DFT results

In the lab, AuSn4 (Ccce) shows a = 6.547, b = 11.757, c = 6.496 Å (X-ray diffraction, on the paper's own axes). In the lab, unstrained AuSn4 (Aea2) shows a density of 8.931 g/cm³ (297.8 K, specific gravity of alloy at this composition). When eta-AuSn4 (Ccce) (+1.6% biaxial strain in the (010) plane) is calculated with PBE, the lattice constant a is 6.777 Å, the unit-cell edge length b is 11.73 Å, the lattice parameter c is 6.658 Å, the ρ is 8.433 g cm⁻³, the average nearest-neighbor distance ⟨dNN⟩ is 2.916 Å and the shortest center-to-vertex distance in the Sn coordination polyhedron is 2.916 Å.
We ran LDA on orthorhombic Mo2GeSi3 (Aem2) and found that its near-Fermi-level density of states (DOS, window half-width ≈ 0.4 eV) is 0.139 states/eV per atom.
We ran PBEsol on Fe4SnGe7 (Amm2) (-1% biaxial strain in the (100) plane) and found that its mean atomic volume is 14.1 Å^3/atom.
Measurements on CrO3 (Ama2) find a = 5.74 Å (oC16, on the paper's own axes) and a density of 2.8 g/cm³. When CrO3 (Ama2) is calculated with r2SCAN+D3(BJ), the lattice constant a is 5.722 Å, the unit-cell edge length b is 8.299 Å, the lattice parameter c is 4.691 Å, the ρ is 2.981 g cm⁻³ and the longest Cr–neighbour distance in the first coordination sphere is 1.751 Å.
Experiment gives ZrN (Fm-3m) at ambient pressure a volume of 11.99 Å³/atom (diffraction). We ran PBEsol on tetragonal ZrN (I4/mmm) (at 10 gigapascals) and found that its mean atomic volume is 11.4 Å^3/atom.
When a sheet of NbOBrI (+1.5% biaxial strain in its plane) is calculated with PBE0@PBE, the calculated bandgap is 2.38 eV.
When Cu2ZnSiO4 (P-3m1) is calculated with MACE-MPA-0 (machine-learned potential), the elastic stiffness constant C44 is 35.76 GPa.
We ran PBE+U on Li3Ga3NbO8 (R-3m) (remark: doubtful) and found that its near-Fermi-level density of states (DOS, window half-width ≈ 0.4 eV) is 0.243 states/eV per atom.
When orthorhombic TiO2 (Pnma) (under biaxial strain of -1.5% in the (001) plane) is calculated with Buckingham (force field) (remark: doubtful: it relaxed to a cell whose proportions differ from the given one's by over 8%), the E_strain is 0.781 meV/atom and the mean in-plane stress σ∥ (positive = tensile) is -0.648 GPa.
We ran HSE06 on trigonal GaScN2 (P3m1) and found that its calculated Eg (direct) is 3.302 eV.
When Li2PdH4 (I4/mmm) is calculated with PBEsol (remark: without LO-TO splitting), the highest-frequency Γ mode without LO–TO splitting is 1902 cm⁻¹.
We ran PBE on orthorhombic Ti2ZrN3 (Immm) and found that its near-Fermi-level density of states (DOS, window half-width ≈ 0.2 eV) is 0.425 states/eV per atom.
When hcp Ti (under biaxial strain of +2.4% in the (0001) plane) is calculated with MEAM (force field), the E_strain is 11.04 meV/atom and the mean in-plane stress σ∥ (positive = tensile) is 3.985 GPa.
When orthorhombic Ti2NbHfO8 (Cmmm) is calculated with PBEsol (remark: doubtful), the near-Fermi-level density of states (DOS, window half-width ≈ 0.4 eV) is 0.348 states/eV per atom and the spin polarization near the Fermi level is 35.37 %.
When trigonal Zn2CdSSe2 (P3m1) is calculated with r2SCAN, the formation enthalpy is -0.84 eV/atom.
Measurements on unstrained GaS (P63/mmc) find a volume of 21.57 Å³/atom (diffraction). When β-GaS (P63/mmc) (+0.8% biaxial strain in the (0001) plane) is calculated with PBE+D3(BJ), the mean atomic volume is 21.7 Å^3/atom.
When an ultrathin sheet of WTe2 (in-plane εxx = εyy = +1%) is calculated with MACE-MPA-0 (machine-learned potential), the E_strain is 3.222 meV/atom and the mean in-plane 2D stress (positive = tensile) is 1.400 N/m.
When hexagonal WNbO4 (P-6m2) is calculated with PBEsol, the near-Fermi-level density of states (DOS, window half-width ≈ 0.2 eV) is 0.435 states/eV per atom.
When cubic WN2 (Fd-3m) is calculated with PBE (remark: without LO-TO splitting), the highest-frequency Γ mode without LO–TO splitting is 1211 cm⁻¹.
We ran PET-OMat-S (machine-learned potential) on Fe2IrPd (P4/mmm) (+0.8% biaxial strain in the (001) plane) and found that its E_strain is 0.998 meV/atom and its mean in-plane stress σ∥ (positive = tensile) is 1.427 GPa.
In experiments on Fe (bcc, Im-3m), the density is 7.874 g/cm³ (293 K). We ran PBE on tetragonal Fe (I4/mmm) and found that its lattice constant a is 2.419 Å, its lattice parameter c is 3.680 Å, its ρ is 8.614 g cm⁻³, its average nearest-neighbor distance ⟨dNN⟩ is 2.419 Å, its shortest center-to-vertex distance in the Fe coordination polyhedron is 2.419 Å and its longest Fe–neighbour distance in the first coordination sphere is 2.512 Å.
Experimentally, ZnF2 (P42/mnm) at ambient pressure has a volume of 11.55 Å³/atom (diffraction). When tetragonal ZnF2 (at 2.5 gigapascals) is calculated with PET-OMAD-S+D3(BJ) (machine-learned potential), the mean atomic volume is 11.2 Å^3/atom.
When orthorhombic Hg2Au2Ca3Sr3 (Amm2) (under biaxial strain of +2% in the (001) plane) is calculated with PBE (remark: doubtful), the near-Fermi-level density of states (DOS, window half-width ≈ 0.2 eV) is 0.583 states/eV per atom.
When hexagonal Mo2WC3 (P-6m2) (at 9 gigapascals) is calculated with r2SCAN, the wavenumber of the lowest-lying optical phonon at the Brillouin zone centre (negative if imaginary) is 172.7 cm⁻¹.